Q: What does GGA-PBEsol give for MnFe$_7$ [Fm$\bar{3}$m] (remark: doubtful; without LO-TO splitting)?
A: The top zone-centre optical mode is 267 cm^-1.

Task: estimate the GGA-PBEsol result for Ag2HgGeSe2Te2 [Fmm2] (-1.5% uniaxial strain along [100]) (remark: without LO-TO splitting).
Answer: top zone-centre optical mode 239 cm^-1

Task: estimate the HSE result for TaRu$_2$Al [Fm$\bar{3}$m] (on the lattice of TaCo2Al) (remark: without LO-TO splitting).
Answer: top zone-centre optical mode 365 cm^-1

Q: What does HSE give for BaAgZnGa$_2$ [I$\bar{4}$m2] (remark: without LO-TO splitting)?
A: The top zone-centre optical mode is 166 cm^-1.

Q: What does MACE-MPA-0 (machine-learned potential) give for Sr$_3$Sc$_2$O$_5$S [P4/mmm] (remark: without LO-TO splitting)?
A: The top zone-centre optical mode is 682 cm^-1.

Q: What does bond-order (force field) give for Cd$_6$Te$_5$Se [Cm] (+2.25% biaxial strain in the (010) plane) (remark: without LO-TO splitting)?
A: The top zone-centre optical mode is 195 cm^-1.

Task: estimate the GGA-PBEsol result for MgCd$_3$Te$_4$ [P$\bar{4}$m2] (remark: without LO-TO splitting).
Answer: top zone-centre optical mode 264 cm^-1

Q: What does rVV10 give for InGeSbSe$_4$ [R3m] (+2.25% shear strain between [11-20] and [0001]) (remark: without LO-TO splitting)?
A: The top zone-centre optical mode is 200 cm^-1.

Task: estimate the r²SCAN result for Sn4SSe2Te [Cmmm] (remark: without LO-TO splitting).
Answer: top zone-centre optical mode 157 cm^-1

Task: estimate the GGA-PBEsol result for wurtzite BP (+1.6% uniaxial strain along [0001]) (remark: without LO-TO splitting).
Answer: top zone-centre optical mode 802 cm^-1
As measured, unstrained BP (zinc blende, F-43m) has a highest zone-centre phonon of 794 cm⁻¹ (300 K, Raman scattering).

Q: What does r²SCAN give for Sb$_4$O$_7$ [P$\bar{1}$] (remark: without LO-TO splitting)?
A: The top zone-centre optical mode is 776 cm^-1.

Task: estimate the GGA-PBEsol result for L12 YAl3 [Pm-3m] (remark: without LO-TO splitting).
Answer: top zone-centre optical mode 299 cm^-1

Q: What does GGA-PBEsol give for Bi$_{12}$SnO$_{20}$ [I23] (-1.2% uniaxial strain along [111]) (remark: without LO-TO splitting)?
A: The top zone-centre optical mode is 621 cm^-1.

Q: What does GGA-PBEsol give for TaNb$_3$Mo$_4$ [Pmmm] (+1.6% uniaxial strain along [010], other dimensions held) (remark: without LO-TO splitting)?
A: The top zone-centre optical mode is 250 cm^-1.

Task: estimate the r²SCAN result for Ga2Al3P3N2 [R3m] (remark: without LO-TO splitting).
Answer: top zone-centre optical mode 729 cm^-1

Q: What does DFT-LDA give for Ga$_2$GeTe [I$\bar{4}$2d] (+3% biaxial strain in the (001) plane) (remark: without LO-TO splitting)?
A: The top zone-centre optical mode is 279 cm^-1.

Q: What does GGA-PBEsol give for zinc blende SiC (+0.75% shear strain between [110] and [001]) (remark: without LO-TO splitting)?
A: The top zone-centre optical mode is 791 cm^-1.
As measured, unstrained SiC (3C (zinc blende), F-43m) has a highest zone-centre phonon of 797.5 cm⁻¹ (292 K, FTIR reflectance).

Q: What does GGA-PBEsol give for LaIr$_2$SiAs [I4mm] (remark: without LO-TO splitting)?
A: The top zone-centre optical mode is 380 cm^-1.

Q: What does SOGGA11 give for ZrSiC$_2$ [P3m1] (remark: without LO-TO splitting)?
A: The top zone-centre optical mode is 778 cm^-1.

Q: What does GGA-PBEsol give for CuAu$_2$ [C2/m] (on the lattice of PdAu2) (remark: without LO-TO splitting)?
A: The top zone-centre optical mode is 152 cm^-1.

Task: estimate the GAM result for InAl3Bi4 [Cm] (remark: without LO-TO splitting).
Answer: top zone-centre optical mode 259 cm^-1

Task: estimate the MACE-MPA-0 (machine-learned potential) result for CsCuC$_2$ [P4/mmm] (on the lattice of RbCuC2) (remark: without LO-TO splitting).
Answer: top zone-centre optical mode 1884 cm^-1
In experiments on unstrained CsCuC2 (P42/mmc), the highest zone-centre phonon is 1945 cm⁻¹ (powder, Raman).

Task: estimate the rVV10 result for HHgCl$_3$ [P$\bar{1}$] (at 1.5 GPa) (remark: without LO-TO splitting).
Answer: top zone-centre optical mode 2472 cm^-1

Task: estimate the vdW-DF-cx result for ScPdP [F-43m] (remark: without LO-TO splitting).
Answer: top zone-centre optical mode 265 cm^-1

Task: estimate the GGA-PBEsol result for MgZnO2 [I41/amd] (remark: without LO-TO splitting).
Answer: top zone-centre optical mode 490 cm^-1

Task: estimate the PET-OMAD-S (machine-learned potential) result for delta′-Ti$_2$N (-3% biaxial strain in the (100) plane) (remark: without LO-TO splitting).
Answer: top zone-centre optical mode 735 cm^-1

Q: What does HSE12 give for PdAgZnIn [F$\bar{4}$3m] (remark: without LO-TO splitting)?
A: The top zone-centre optical mode is 154 cm^-1.

Q: What does DFT-LDA give for ZrRuRhGa [F$\bar{4}$3m] (remark: without LO-TO splitting)?
A: The top zone-centre optical mode is 219 cm^-1.

Q: What does HSE give for HfZr4 [Immm] (-2% biaxial strain in the (010) plane) (remark: without LO-TO splitting)?
A: The top zone-centre optical mode is 188 cm^-1.

Task: estimate the CHGNet 0.3.0 (machine-learned potential) result for BaNi$_2$P$_2$ [I4/mmm] (at 1.5 GPa) (remark: without LO-TO splitting).
Answer: top zone-centre optical mode 276 cm^-1

Task: estimate the HSEsol result for 2H delafossite CuAlO$_2$ (+1.6% biaxial strain in the (10-10) plane, other dimensions held) (remark: without LO-TO splitting).
Answer: top zone-centre optical mode 857 cm^-1
As measured, unstrained CuAlO2 (delafossite, R-3m) has a highest zone-centre phonon of 767 cm⁻¹ (powder, Raman spectroscopy).

Q: What does PET-OMAD-S (machine-learned potential) give for BaSbAuTe$_3$ [P2$_1$/m] (remark: without LO-TO splitting)?
A: The top zone-centre optical mode is 147 cm^-1.